HSE06 gives SnNbO3F (Cc) a calculated electronic band gap of 2.89 eV.
r²SCAN predicts that intermetallic CaAg2Tl (Fm-3m) has a mass per unit volume of 8.62 g/cm3, an atomization energy per atom of 2.68 eV per atom and a total DOS at the Fermi energy of 0.389 per eV per atom.
an independent-particle absorption spectrum (r²SCAN, shifted to HSE06's gap) predicts that calcium cadmium oxide (Ca4CdO5) (P4/nmm) has an independent-particle electronic dielectric constant of 3.66, a static birefringence Δn (IPA) of 0.002, a long-wavelength refractive index (IPA) of 1.91, an Abbe value of 25.9, a polarization anisotropy of the absorption onset of 0.16 eV and a calculated absorption onset offset E_onset − Eg of 0.56 eV.
r²SCAN gives YbAg5 (P63mc) a net magnetic moment μ of 0.00 μ_B/atom.
r²SCAN predicts that calcium scandium titanium oxide (Ca3Sc2Ti3O12) (P1) has a mass per unit volume of 4.04 g/cm3, an E_hull (compound itself excluded from the hull) of 43 meV per atom and an atomization energy per atom of 6.63 eV per atom.
r²SCAN predicts that lutetium nickel germanide (LuNiGe2) (Cmcm) has a formation energy of -0.63 eV per atom.
r²SCAN predicts that suolunite (Ca2Si2O5(OH)2·H2O) has a cell volume per atom of 10.2 Å³/atom. In experiments on Ca2Si2O5(OH)2·H2O (Fdd2), the volume is 10.29 Å³/atom (diffraction).
r²SCAN, from the optical spectrum predicts that nickel aluminum silicide (NiAlSi) (F-43m) has a plasma frequency ωp of the free electrons of 7.35 eV.
r²SCAN predicts that intermetallic MoZn3 (Pm-3m) has a cell volume per atom of 14.0 Å³/atom.
r²SCAN gives intermetallic LiMgRhAl (F-43m) a ρ(300 K) for 8 nm × 8 nm wire from r2SCAN of 20.3 μΩ·cm.
r²SCAN+rVV10 predicts that gallium monoiodide (GaI) (Cmcm) (remark: without LO-TO splitting) has a maximum zone-center phonon frequency (no LO-TO splitting) of 102 1/cm.
r²SCAN gives AgIr2S4 (Fd-3m) a solar absorptance of a flat surface of 67 %, a daylight transmittance at a film thickness of 200 nm of 2 % and an Ep,mid/Ep,max of the three principal plasma energies of 1.
phonons alone in r²SCAN, at 300 K gives intermetallic Sc2TcAg (P4/mmm) a mean free path of conduction electrons at 300 K with the r2SCAN meta-GGA of 10.1 nm.
r²SCAN+rVV10 gives CsLiHfSe3 (Cmcm) an E_hull (compound itself excluded from the hull) of -1 meV per atom.
r²SCAN+rVV10 predicts that orthorhombic trithallium lead pentabromide has a mass per unit volume of 6.98 g/cm3, an E_hull (compound itself excluded from the hull) of -3 meV per atom and an atomization energy per atom of 2.95 eV per atom. As measured, it has a density of 6.8 g/cm³ (orthorhombic).
r²SCAN+rVV10 predicts that Co3Ge2Si (P6/mmm) has a net magnetic moment μ of 0.00 μ_B/atom.
r²SCAN+rVV10 predicts that 1T-lithium titanium disulfide (P-3m1) has a transparency bandwidth above the lowest plasmon energy of 0.54 eV, a hyperbolic window width ΔE of 0.68 eV, a chroma of 9, a lightness L* of 57, a CIE a* of -8 and a b* color value (+ yellow, − blue) of -6.
r²SCAN predicts that platinum tin germanide (Pt5SnGe) (P4/mmm) has a cell volume per atom of 16.4 Å³/atom.
r²SCAN+rVV10 with independent particles and HSE06's gap gives ordered In0.5Ga0.5Cl2 (Pnna) an independent-particle electronic dielectric constant of 3.51, an Abbe value of 22.7, a polarization anisotropy of the absorption onset of 0.27 eV and an absorption coefficient at 589 nm of 0.00 per μm.
HSE06 gives GaSiAsS (P-6m2) a calculated smallest direct gap of 2.14 eV.
r²SCAN, of the electrons alone, at long wavelengths gives ZrRb2Br2Cl4 (I4/m) a linear birefringence of 0.049 and a n of 1.751.
r²SCAN+rVV10 predicts that potassium strontium cadmium antimonide (K2SrCdSb2) (Pmc2_1) has a net magnetic moment μ of 0.00 μ_B/atom.
r²SCAN gives MoRbO3F (P2_1/m) a formation energy of -2.41 eV per atom.
Boltzmann equation in PET-MAD, on a structure that the potential relaxed and DFT didn't predicts that barium aluminum tantalate (Ba2AlTaO6) (Fm-3m) (temperature: 300, grain: 20) has a wave-like tunneling fraction of κL at 300 K from the Boltzmann transport equation with a machine learning potential of 5 %, a 4ph share of the total scattering rate of heat-carrying phonons at 300 K (phonon BTE with an ML potential) of 4 %, a MLIP-BTE mean free path Λ50 at 50% thermal conductivity accumulation at 300 K of 41.2 nm and a direction-averaged κL for 20 nm grains at 300 K from the phonon BTE with an MLIP of 3.98 W/m·K.
r²SCAN+rVV10 gives Na2GeSeCl2 (P2_1/m) a formation energy of -1.48 eV per atom.
r²SCAN+rVV10 gives RbB2F7 (P2_1) a lowest zone-center optical phonon frequency of 37 1/cm and a maximum zone-center phonon frequency with LO-TO splitting of 1328 1/cm.
r²SCAN, of the electrons alone, at long wavelengths predicts that sodium diselenide (Na2Se2) (P6_3/mmc) has a linear birefringence of 0.536 and a n of 2.248.
a learned potential gives ordered PtCd0.5Zn0.5 (P4/mmm) (pair: Cd Zn) a minimum ΔE_swap for one atom pair (MLIP energies and geometries, no DFT relaxation) of 0.61 eV and a ΔE of the lowest-energy other atomic arrangement vs. the reference crystal by machine-learning force field (minimal cells, or any cell if clearly more stable than the reference, MLFF-relaxed and not DFT-relaxed) of 6 meV per atom.
PBE0 predicts that sodium lithium aluminum fluoride (Na2LiAlF6) (I4_1/acd) has a calculated smallest direct gap of 9.80 eV and a mass per unit volume of 2.67 g/cm3.
Boltzmann equation in r²SCAN predicts that rubidium sodium beryllium phosphide (RbNaBe2P2) (P-3m1) (temperature: 300) has a mean κ_lat at T = 300 K obtained by solving the phonon Boltzmann equation with r2SCAN force constants of 8.98 W/m·K, a mean fractional phonon linewidth ⟨Γ/ω⟩ at T = 300 K from r²SCAN of 1.7 % and a coherence fraction κC/(κP + κC) at 300 K from r2SCAN BTE calculations of 1 %.
r²SCAN predicts that BaI2Cl4 (I4/mmm) has a formation energy of -1.29 eV per atom.
r²SCAN gives triclinic bismuth niobate a calculated electronic band gap of 3.05 eV. Experimentally, it has an optical gap of 3.36 eV (at an unstated temperature, by diffuse reflectance, on a polycrystal).